Task: estimate the r2SCAN+D4 result for orthorhombic FOSb (P2_12_12_1).
Answer: bulk modulus 16 GPa

Task: estimate the r2SCAN meta-GGA result for the (10-12) face of trigonal Co3Fe10Si11 (P3).
Answer: surface energy 2.24 J/m2

Q: What does Boltzmann equation in r2SCAN give for rhombohedral BaGa2Ge15In6Sr3 (R3) (temperature: 300)?
A: The ratio of the best direction's lattice thermal conductivity to the worst's at 300 K by the Boltzmann equation in r2SCAN is 1.00, the mean width of the phonons, as a share of their frequency, at 300 K by the Boltzmann equation in r2SCAN is 3.84 % and the share of the lattice thermal conductivity that is tunnelling between modes at 300 K by the Boltzmann equation in r2SCAN is 51.69 %.

Q: What does HSE06+D3 give for BaAgCuSiTe4 (I-4)?
A: The formation energy is -0.61 eV/atom.

Task: estimate the r2SCAN meta-GGA result for the (131) face of monoclinic C5Nb2Ta4 (C2/m).
Answer: surface energy 1.92 J/m2

Q: What does r2SCAN meta-GGA give for orthorhombic Ce2O2Se (Pnnm)?
A: The density is 6.55 g/cm³, the energy above competing phases is -85 meV/atom and the cohesive energy is 6.55 eV/atom.

Q: What does HSE06 hybrid DFT give for monoclinic As4BiHg4K8Sb3Sr4 (Pm)?
A: The computed band gap is 0.35 eV.

Task: estimate the r2SCAN meta-GGA result for TaNbN2 (P-6m2).
Answer: density 11.58 g/cm³, energy above competing phases 16 meV/atom, cohesive energy 7.33 eV/atom and states at Fermi level 0.04 per eV per atom

Q: What does r2SCAN+rVV10 give for the (021) face of orthorhombic Bi2CdSr2 (Cmc2_1) (remark: may be polar)?
A: The surface energy is 0.66 J/m2.

Q: What does r2SCAN meta-GGA give for InSe (R3m)?
A: The electron-phonon coupling λ with 0.05 electrons per atom in r2SCAN is 0.72, the logarithmic mean energy of the phonons that couple with 0.05 electrons per atom in r2SCAN is 6.6 meV, the superconducting temperature by anisotropic theory with 0.05 electrons per atom in r2SCAN is 2.7 K and the superconducting temperature with 0.05 electrons per atom in r2SCAN is 2.7 K.

Q: What does r2SCAN meta-GGA give for orthorhombic MoNO (Pmmn)?
A: The density is 5.75 g/cm³, the energy above competing phases is 362 meV/atom, the cohesive energy is 5.33 eV/atom and the states at Fermi level is 0.35 per eV per atom.

Q: What does r2SCANh give for tetragonal F4LiSTa (P4/nmm)?
A: The computed band gap is 4.93 eV.

Q: What does DD-r2SCANH with spin-orbit coupling give for orthorhombic KO6VW (P2_12_12_1)?
A: The computed band gap is 4.42 eV.

Task: estimate the r2SCAN+U result for NaCuO2 (Pnnm) (temperature: 300).
Answer: lattice thermal conductivity along c at 300 K by the Boltzmann equation in r2SCAN+U 35.90 W/(m K)

Task: estimate the r2SCAN meta-GGA result for monoclinic Ge9Sb3Ti20 (Pm).
Answer: net magnetic moment 0.00 μB/atom

Task: estimate the r2SCAN meta-GGA result for Cs3VO4 (Pmmn).
Answer: volume 23.2 Å³/atom

Task: estimate the r2SCAN+rVV10 result for tetragonal InSb2 (P4/mmm).
Answer: net magnetic moment 0.00 μB/atom

Task: estimate the r2SCAN meta-GGA result for trigonal Ba3IrO9Sc2 (P-3m1).
Answer: bulk modulus 138 GPa

Task: estimate the r2SCAN meta-GGA result for rhombohedral Se2TbY (R-3m).
Answer: volume 23.9 Å³/atom

Task: estimate the r2SCAN+rVV10 result for monoclinic O12Pt3Sb2Tl2 (C2/m).
Answer: volume 16.2 Å³/atom

Q: What does r2SCAN meta-GGA give for V3Ru5CuGe (R-3m)?
A: The shear modulus is 113 GPa and the Young's modulus is 296 GPa.

When FeAsSe (P21/c) is measured, the band gap is 0.6 eV (Arrhenius slope of resistivity).
Task: estimate the HSE06 hybrid DFT result for FeAsSe (P21/c).
Answer: computed least direct gap 1.33 eV

Q: What does r2SCAN meta-GGA give for LiAg2SbSeS3 (Pc)?
A: The formation energy is -0.44 eV/atom.

Q: What does HSE06 hybrid DFT give for Be2SnGeP4 (I-4)?
A: The computed band gap is 1.62 eV.